DFT results

We ran r²SCAN on Ge2N2O (Cc) and found that its average distance between Ge and its 4 nearest neighbours is 1.818 Å.

We ran GGA-PBEsol on BaIn4Ge2Si (P4/mmm) and found that its E_f is -0.1 eV per atom.

We ran r²SCAN on LuSF (P4/nmm) and found that its average volume per atom is 15 A^3/atom. Experimentally, LuSF (R-3m) has a volume of 18.72 Å³/atom (diffraction).

When Nb3Rh (Pm-3n) (-0.5% uniaxial strain along [110]) is calculated with r2SCAN+SOC, the average volume per atom is 17 A^3/atom. Experimentally, unstrained Nb3Rh (Pm-3n) has a volume of 16.73 Å³/atom (diffraction).

We ran r²SCAN on hexagonal CdSe and found that its average volume per atom is 29 A^3/atom. In the lab, CdSe (P63mc) shows a volume of 28.05 Å³/atom (diffraction).

We ran HSE12s on W2Mo3N5 (P-6m2) and found that its calculated electronic band gap is 0.0 eV.

We ran HSEsol+SOC on Ta3In (Cmmm) and found that its density of states within about 0.2 eV of the Fermi energy is 0.678 states/eV per atom and its average Fermi velocity is 4.617 10⁵ m/s.

We ran HSE on Cd2PbS2Te (I-4m2) (on the lattice of Cd2HgS2Te) (remark: without LO-TO splitting) and found that its ω_max(Γ) is 278 1/cm.

When CaCdZn2S4 (Amm2) (+1.5% [100] uniaxial strain) is calculated with r2SCANh, the calculated smallest valence-to-conduction band gap at the same k-point is 2.792 eV.

When SrPtZn2Si (I4mm) is calculated with optB88-vdW, the density of states within about 0.2 eV of the Fermi energy is 0.355 states/eV per atom.

We ran HSE on SrPbHgO2ICl (Cm) and found that its lowest ω_opt(Γ) (< 0 if imaginary) is 48.91 1/cm.

When Sn3SiGe4 (Amm2) is calculated with SevenNet-0 (machine-learned potential), the average volume per atom is 28 A^3/atom.

We ran HSE on Mg6AlGe (P4/mmm) and found that its average volume per atom is 20 A^3/atom.

We ran HSE on CsPbInCl6 (P312) (-2.4% [11-20] uniaxial strain) and found that its calculated smallest valence-to-conduction band gap at the same k-point is 4.800 eV, its E_strain is 0.696 meV per atom and its uniaxial tensile stress (negative in compression) is -0.238 GPa.

We ran MS1 on InAl5AsSb5 (P3m1) and found that its average volume per atom is 30 A^3/atom.

We ran LDA (VWN) on Sc2RuIr (P4/mmm) and found that its density of states within about 0.4 eV of the Fermi energy is 0.549 states/eV per atom.